DFT results

## Cu2AlBSe4 (I-4)
PET-MAD-S 1.6 (machine-learned potential) results
V/N: 19.2 Å3/atom

## Ba4BiP3O10 (P1)
SevenNet-0+D3(BJ) (machine-learned potential) results
V/N: 17.8 Å3/atom

## SrZn4 (I4/mmm)
r2SCAN+rVV10 results
V/N: 19.1 Å3/atom

## Si4C3Ge (P-43m)
DFT-LDA results
V/N: 12.3 Å3/atom

## Ni2Ga2Sn (P-3m1)
DFT (PBEsol) results
V/N: 15.1 Å3/atom

## Sr2PbO4-type Cd2SnO4, -2.4% biaxial strain in the (100) plane
DFT (PBEsol) results
V/N: 12.3 Å3/atom
experimental value: unstrained Cd2SnO4 (Pbam): volume 12.51 Å³/atom (diffraction)

## BaCdSn (Imm2)
PET-OMat-S (machine-learned potential) results
V/N: 33.1 Å3/atom

## InSc3Ag2 (P4/mmm)
SevenNet-0 (machine-learned potential) results
remark: doubtful: it relaxed to a cell whose proportions differ from the given one's by over 8%
V/N: 21.3 Å3/atom

## SrAl2O4 (Pnma)
rigid-ion Morse (force field) results
V/N: 10.3 Å3/atom
experimental value: SrAl2O4 (P21): volume 13.71 Å³/atom (diffraction)

## Ge3HfO8 (Cmmm)
PET-OMat-S (machine-learned potential) results
V/N: 10.5 Å3/atom

## Sc2Hf2O7 (Fd-3m)
SevenNet-l3i5 (machine-learned potential) results
V/N: 12.2 Å3/atom

## Rh3Co (Pm-3m)
TPSS results
V/N: 13.2 Å3/atom

## Pt3Zn (Cmmm)
HSE06 hybrid DFT results
V/N: 14.7 Å3/atom
experimental value: Pt3Zn (Pm-3m): volume 14.75 Å³/atom (diffraction)

## MnRe3Ga4Si4 (I4mm), -1.5% uniaxial strain along [110]
r2SCAN meta-GGA results
V/N: 13.2 Å3/atom

## La4Pt2Cu5Ag (Fmm2)
HSE06 hybrid DFT results
V/N: 22.1 Å3/atom

## V2BC (Amm2)
DFT (PBEsol) results
V/N: 8.4 Å3/atom

## KBeAs (P-6m2)
HSE06 hybrid DFT results
V/N: 22.7 Å3/atom

## In2AlGaAs2Sb2 (Pm)
DFT (PBEsol) results
V/N: 28.4 Å3/atom

## Cr3Si (Pm-3n), -2.4% biaxial strain in the (110) plane
r2SCAN meta-GGA results
V/N: 10.9 Å3/atom
experimental value: unstrained Cr3Si (Pm-3n): volume 11.81 Å³/atom (diffraction)

## MgS (P63mc)
MACE-MPA-0 (machine-learned potential) results
V/N: 23.2 Å3/atom
experimental value: MgS (Fm-3m): volume 17.61 Å³/atom (diffraction)

## Ga4Al4NAs7 (R3m)
HSE06 hybrid DFT results
V/N: 21.4 Å3/atom

## In3P2 (R-3m)
HSE06 hybrid DFT results
V/N: 22.4 Å3/atom

## CsZn2BO3Cl2 (R32)
DFT (PBEsol) results
V/N: 22.7 Å3/atom

## GaAlN2 (R3m), +2% biaxial strain in the (0001) plane
PET-OMat-S (machine-learned potential) results
V/N: 11.6 Å3/atom